At the vdW-DF2 level, K2ClBr (R-3m) (-3% biaxial strain in the (0001) plane) shows a mean atomic volume of 33.9 Å3/atom.
At the GFN1-xTB (tight binding) level, cubic TiS2 (+1.5% equibiaxial strain in (001)) shows a mean atomic volume of 19.1 Å3/atom. Experiment gives unstrained TiS2 (C2/m) a volume of 39.12 Å³/atom (diffraction).
According to PBEsol, Pt3Ni3Sn2 (P-4m2) has a mean atomic volume of 14.4 Å3/atom.
According to PBE+D3(BJ), Nb2W2S7Se (P3m1) (-3% uniaxial strain along [1-100]) has a mean atomic volume of 17.9 Å3/atom.
According to PBEsol, NbP (I41md, No. 109) (-0.5% equibiaxial strain in (001)) has a mean atomic volume of 15.5 Å3/atom.
At the PET-OMat-S+D3(BJ) (machine-learned potential) level, rutile GeO2 (P42/mnm, No. 136) ([001] axis strained uniaxially by +1%) shows a mean atomic volume of 9.6 Å3/atom. When unstrained GeO2 (P42/mnm) is measured, the volume is 9.23 Å³/atom (diffraction).
According to GFN1-xTB (tight binding), zinc-blende Si0.5Sn0.5 has a mean atomic volume of 27.4 Å3/atom.
At the MACE-MPA-0 (machine-learned potential) level, ordered Sn0.25Ge0.125Si0.625 (Cm, No. 8) shows a mean atomic volume of 24.2 Å3/atom.
At the PBE level, MnFeAs (P4/nmm, No. 129) ([110] axis strained uniaxially by -1.5%) shows a mean atomic volume of 13.4 Å3/atom. When unstrained MnFeAs (P4/nmm) is measured, the volume is 14.00 Å³/atom (diffraction).
According to r²SCAN, Sc2InAlO6 (P-6m2, No. 187) has a mean atomic volume of 11.8 Å3/atom.
According to LAK, zinc-blende Sn0.5Ge0.5 has a mean atomic volume of 30.7 Å3/atom.
According to PBE, AgLiClBr (P3m1) (+3% biaxial strain in the (10-10) plane) has a mean atomic volume of 26.9 Å3/atom.
According to PET-OMat-S+D3(BJ) (machine-learned potential), vacancy-ordered double perovskite Cs2SnBr6 (Fm-3m, No. 225) has a mean atomic volume of 36.2 Å3/atom.
At the PET-OMat-S (machine-learned potential) level, Cr3Fe3Sn2 (P-6m2, No. 187) ([0001] axis strained uniaxially by -1%) shows a mean atomic volume of 14.0 Å3/atom.
At the LDA level, CuSb2Au (Cmmm) shows a mean atomic volume of 20.3 Å3/atom.
At the PBEsol level, YSc4InN6 (C2/m) shows a mean atomic volume of 12.0 Å3/atom.
At the PBEsol level, high quartz (SiO2) (+2% equibiaxial strain in (0001)) shows a mean atomic volume of 14.0 Å3/atom. In experiments on unstrained SiO2 (P6222), the volume is 13.23 Å³/atom (diffraction).
At the SevenNet-l3i5+D3(BJ) (machine-learned potential) level, ScIn2AlO6 (R3, No. 146) (42% unlike-species pairs, R3 ordering) shows a mean atomic volume of 11.5 Å3/atom.
According to rVV10, SnWS2Se2 (Cm, No. 8) has a mean atomic volume of 24.1 Å3/atom.
At the Stillinger-Weber (force field) level, ordered ZnS0.6Te0.4 (R3m, No. 160) ([11-20] axis strained uniaxially by -2%) shows a mean atomic volume of 23.2 Å3/atom.
According to PBEsol, BaSrIrO4 (I4mm, No. 107) (-3% equibiaxial strain in (001)) has a mean atomic volume of 13.8 Å3/atom.
At the PBE level, stannite Cu2MnSnS4 ([100] axis strained uniaxially by -0.75%) shows a mean atomic volume of 20.7 Å3/atom.
At the WC level, Ni2AlSe2 (I4/mmm, No. 139) shows a mean atomic volume of 16.7 Å3/atom.
According to PET-OMAD-S+D3(BJ) (machine-learned potential), GaAl6N7 (R3m, No. 160) (+1.5% equibiaxial strain in (0001)) has a mean atomic volume of 10.7 Å3/atom.
According to PBEsol, Hf2ZrCP (R3m, No. 160) has a mean atomic volume of 16.8 Å3/atom.
According to PBE, YGaN2 (P3m1, No. 156) (external pressure of 3 GPa) has a mean atomic volume of 14.8 Å3/atom.
According to PBE, GaVO4 (Cmmm, No. 65) has a mean atomic volume of 10.2 Å3/atom.
At the LDA level, BaSrZr2O6 (Fm-3m, No. 225) (-2.4% equibiaxial strain in (001)) shows a mean atomic volume of 13.5 Å3/atom.
At the PBEsol level, Mg3Sb2 (P-3m1) (-1.5% biaxial strain in the (0001) plane) shows a mean atomic volume of 25.2 Å3/atom. Experiment gives unstrained Mg3Sb2 (P-3m1) a volume of 26.18 Å³/atom (diffraction).
According to PBE, ordered Si0.5Ge0.3Sn0.2 (R3m, No. 160) (+0.75% equibiaxial strain in (0001)) has a mean atomic volume of 24.6 Å3/atom.
According to GFN1-xTB (tight binding), ordered Sn0.2Si0.8C (R3m, No. 160) (-1% equibiaxial strain in (10-10)) has a mean atomic volume of 11.5 Å3/atom.
At the LDA level, SnPbSeTe (P21/m, No. 11) (+2.4% equibiaxial strain in (100)) shows a mean atomic volume of 29.6 Å3/atom.